First-principles data

Q: What does PBEsol give for the YSc2N3(110) surface in #139 (slab thickness = 9.3 Å)?
A: The work function φ is 3.3 eV.

Task: estimate the PBEsol result for the Co2NiSi6(11-20) surface in #164 (slab thickness = 3.8 Å).
Answer: surface energy σ 1.8 J/m^2

Q: What does r2SCAN give for the (100) surface of TaAs2 in C2/m (8.1 Å film)?
A: The surface energy σ is 1.6 J/m^2.

Q: What does PBEsol give for LiBaGaP2 in I-4m2?
A: The conduction-band effective mass is 0.29 m₀.

Q: What does PET-MAD-S 1.6 (machine-learned potential) give for Ge2Sb2Te5 in #8?
A: The average volume per atom is 32 Å^3/atom.

Task: estimate the LDA result for a neutral missing Ga atom in InGaMgO4 in #160 (28-atom supercell).
Answer: avg. 1NN radial relaxation around the defect (+ outward, − inward) 0.137 Å and maximum host-atom displacement 0.420 Å

Task: estimate the AM05 result for the dhcp La(0001) surface in #194 (slab thickness = 15.2 Å).
Answer: electronic DOS in a window of about ±0.2 eV centered on the Fermi energy 1.370 states/eV per atom

Q: What does LDA give for the HgSiN2(11-20) surface in #156 (slab thickness = 9.4 Å) (remark: doubtful: it includes the strain energy of another functional's geometry)?
A: The surface energy σ is -0.3 J/m^2.

Q: What does PBEsol give for In2Al8P5As5 in #8?
A: The formation enthalpy is -0.4 eV/atom.

Task: estimate the SCAN result for the orthorhombic Ag2SO4(010) surface in #70 (slab thickness = 14.2 Å) (remark: doubtful: it includes the strain energy of another functional's geometry).
Answer: surface energy σ 0.4 J/m^2

Q: What does PBEsol give for AgP2 in #14?
A: The a-axis lattice constant is 6.146 Å, the unit-cell edge length b is 5.025 Å and the unit-cell parameter c is 7.768 Å.
Measurements on it find a = 6.217, b = 5.059, c = 7.806 Å (on the paper's own axes).

Task: estimate the BLYP result for the scheelite-type AgReO4(001) surface (slab thickness = 11.3 Å).
Answer: VBM depth below vacuum 7.0 eV